In the lab, Lu2S3 (R-3c) shows a band gap of 3.2 eV. Within r2SCANh, corundum-type lutetium(III) sulfide is found to have a calculated band gap Eg of 3.5 eV. Within G0W0 with spin-orbit coupling, Ba3P2Se8 (space group P-3m1) is found to have a calculated band gap Eg of 2.1 eV. sodium hexafluoroantimonate(V) (space group R-3) was studied in HSE06, where its calculated band gap Eg equals 7.8 eV. Within DD-r2SCANH with spin-orbit coupling, Sr2Ga2B4O11 (space group P-1) is found to have a calculated band gap Eg of 8.0 eV. Measurements on LaH3 (Fm-3m) find an optical gap of 1.87 eV. Within HSE06, fcc lanthanum trihydride is found to have a calculated band gap Eg of 0.3 eV. manganese(II) orthosilicate (space group Fd-3m) was studied in PBE, where its calculated band gap Eg equals 1.0 eV. Within HSE06, InLaS2 (space group R-3m) is found to have a calculated band gap Eg of 2.0 eV. Within evGW0, HgNa2O2 (space group I4/mmm) is found to have a calculated band gap Eg of 3.6 eV. PtMgO3 (space group R-3) was studied in HSE06, where its calculated band gap Eg equals 3.9 eV. Within HSEsol, cesium tetrachloropalladate(II) (space group I4/mmm) is found to have a calculated band gap Eg of 3.5 eV. NaSb4F13 (space group P1) was studied in HSE06, where its calculated band gap Eg equals 5.7 eV. KScTe2 (space group R-3m) was studied in HSE06, where its calculated band gap Eg equals 1.6 eV.